DFT results

compound, space group, measured, theory, remark, E_f [eV/atom]
fluorite-type CuAl2, -, "CuAl2 (θ, I4/mcm): formation enthalpy = -40.2 kJ/mol", vdW-DF-cx, -, -0.17
InB2N2As, Cm, -, PET-OMAD-S (machine-learned potential), -, -0.08
Ge5SiN8, Pm, -, GGA-PBE, -, -0.17
ThCo5, P6/mmm, "formation enthalpy = -102 kJ/mol (give or take 0.024, by direct synthesis calorimetry)", optB86b-vdW, doubtful: it includes the strain energy of another functional's geometry, -0.14
AlIn2LuO6, R3, -, GGA-PBEsol, doubtful, -2.42
MoW2TaTe8, Pmm2, -, optB88-vdW, -, -0.16
ReW2TaSe8, Pmm2, -, PBE+D3(BJ), -, -0.52
Al2PAs, R3m, -, DFT-LDA, doubtful: it includes the strain energy of another functional's geometry, -0.54
ordered SrTi0.5Hf0.5O3, I4/m, -, SevenNet-l3i5 (machine-learned potential), -, -3.26
WHfCN, R3m, -, r2SCAN+rVV10, doubtful: it includes the strain energy of another functional's geometry, -0.86
PdS2, P-3m1, PdS2 (Pbca): formation enthalpy = -81.2 kJ/mol (298 K), DFT-LDA, -, -0.40
B3PAsSb, P3m1, -, PET-OMat-S (machine-learned potential), -, 0.10
HfTi2CN2, P3m1, -, GGA-PBEsol, -, -1.62
Zn2Hg2PbS5, Imm2, -, r2SCAN meta-GGA, -, -0.53
Be4CdS5, I-4m2, -, GGA-PBEsol, -, -0.95
Ti4Cu5Ni, P4/mmm, -, optB88-vdW, doubtful: it includes the strain energy of another functional's geometry, -0.04